SnCaSr2Se4 (#8)
functional: r2SCAN
atomic volume: 29 Å³ per atom

Ti8O11 (#1)
functional: r2SCAN+U
atomic volume: 11 Å³ per atom

AlInTeO6 (#102)
functional: r2SCAN
atomic volume: 11 Å³ per atom

vanadia (#199)
functional: PBE
atomic volume: 29 Å³ per atom
experiment: V2O5 (Pmmn): volume 12.91 Å³/atom (diffraction)

Cu2LaLiO5 (#2)
functional: r2SCAN+rVV10
atomic volume: 13 Å³ per atom

Ti2CO (P63/mmc)
functional: r2SCAN
atomic volume: 10 Å³ per atom

YNaSiSe4 (#4)
functional: r2SCAN+rVV10
atomic volume: 25 Å³ per atom

GaZnBS4 (#16)
functional: r2SCANh
atomic volume: 18 Å³ per atom

Tc2Zr (#194)
functional: r2SCAN
atomic volume: 17 Å³ per atom
experiment: volume 17.01 Å³/atom (diffraction)

LiSn2Cl5 (P1)
functional: HSEsol
atomic volume: 26 Å³ per atom

copper bismuthate (#15)
functional: r2SCAN
atomic volume: 15 Å³ per atom
experiment: Bi2CuO4 (P4/ncc): volume 14.90 Å³/atom (diffraction)

Ag2Sn2Te3 (R-3m)
functional: r2SCAN+rVV10
atomic volume: 28 Å³ per atom

AlBaH3 (#63)
functional: r2SCAN
atomic volume: 17 Å³ per atom

CuAsS2 (#122)
functional: r2SCANh
atomic volume: 21 Å³ per atom

Na2S (P3m1)
functional: r2SCAN
atomic volume: 23 Å³ per atom
experiment: Na2S (Fm-3m): volume 23.39 Å³/atom (diffraction)

PtBrCl (#2)
functional: HSE06+D3
atomic volume: 25 Å³ per atom

MgSm3C (#221)
functional: r2SCAN
atomic volume: 27 Å³ per atom

Mn4Ba2As2Te3 (#139)
functional: r2SCAN+rVV10
atomic volume: 27 Å³ per atom

PdIF (#29)
functional: rev-vdW-DF2
atomic volume: 21 Å³ per atom

UPtSn (F-43m)
functional: r2SCAN+rVV10
atomic volume: 24 Å³ per atom
experiment: volume 24.14 Å³/atom (diffraction)

Li2AgF5 (C2/c)
functional: r2SCAN+rVV10
atomic volume: 11 Å³ per atom

CaGa2As2 (R-3m)
functional: PBE
atomic volume: 24 Å³ per atom

GaLa2CsO5 (#140)
functional: HSE06
atomic volume: 16 Å³ per atom

Fe4F13 (#123)
functional: r2SCAN+U
atomic volume: 13 Å³ per atom

CuMnVO4 (Imma)
functional: r2SCAN+U
atomic volume: 11 Å³ per atom
experiment: CuMnVO4 (Cmcm): volume 11.67 Å³/atom (293 K, diffraction)

ScNiH4 (P4/mmm)
functional: r2SCAN
atomic volume: 7 Å³ per atom

cinnabar-type mercuric selenide
functional: r2SCAN
atomic volume: 28 Å³ per atom
experiment: HgSe (F-43m): volume 28.07 Å³/atom (diffraction)

Co5Ti4Si2As2 (#35)
functional: r2SCAN
atomic volume: 14 Å³ per atom

MnCrO4 (Cmcm)
functional: r2SCAN+rVV10
atomic volume: 12 Å³ per atom
experiment: volume 12.84 Å³/atom (298 K, diffraction)

Th4BC3 (#221)
functional: r2SCAN
atomic volume: 20 Å³ per atom

EuNaPS4 (#40)
functional: r2SCAN
atomic volume: 23 Å³ per atom

CoGd2BaO5 (#71)
functional: PBE
atomic volume: 14 Å³ per atom
experiment: volume 14.26 Å³/atom (diffraction)